Computed values

Q: What does PET-OMat-S+D3(BJ) (machine-learned potential) give for trigonal Pd₃P₂S₈ (palladium thiophosphate) in P-3m1 (under biaxial strain of -1.5% in the (0001) plane)?
A: The V/N is 21.3 Å^3/atom.
Measurements on unstrained Pd3P2S8 (P-3m1) find a volume of 22.54 Å³/atom (diffraction).

Q: What does PBE give for monoclinic Li₃Ni₄NbO₈ in C2/m (ferromagnetic (010) planes stacked antiferromagnetically) (remark: doubtful)?
A: The net spin moment is 0.04 μ_B/atom.

Q: What does LDA give for CdPtH6 in R-3?
A: The V/N is 8.6 Å^3/atom.

Q: What does r²SCAN give for ZrGeSi2O8 in P2/m (-2% biaxial strain in the (100) plane)?
A: The electron effective mass m* is 0.80 m0.

Q: What does revPBE give for LaYCr2O6 in R3 (+2% uniaxial strain along [0001])?
A: The net spin moment is 0.00 μ_B/atom.

Q: What does PBE+U give for tetragonal Na₂SrV₂O₇ in I4/mmm?
A: The net spin moment is 0.00 μ_B/atom.

Task: estimate the PBE result for tetragonal ordered CaZr₀.₅Ti₀.₅O₃ in P4/mmm (at 9 GPa).
Answer: V/N 12.4 Å^3/atom

Q: What does RPBE give for orthorhombic SnGeSi in Pmm2 (ε_[001] = +0.75%, uniaxial)?
A: The D(E) averaged from about 0.4 eV below to about 0.4 eV above EF is 0.093 states/eV per atom.

Task: estimate the GLLB-SC result for Ge2SeTe in Cm (remark: doubtful).
Answer: harmonic mean of the directional hole effective masses 0.254 m0

Q: What does PW91 give for rhombohedral Zr₃CN in R-3 (under biaxial strain of -2% in the (0001) plane)?
A: The D(E) averaged from about 0.2 eV below to about 0.2 eV above EF is 0.697 states/eV per atom.

Task: estimate the r²SCAN result for tetragonal MnFeGe₄ in I422 (remark: doubtful: it includes the strain energy of another functional's geometry).
Answer: formation energy per atom 0.09 eV/atom

Task: estimate the PBEsol result for alpha-silicon nitride in P31c (+1.5% [1-100] uniaxial strain, lateral dimensions fixed) (remark: doubtful).
Answer: harmonic mean of the directional hole effective masses 1.351 m0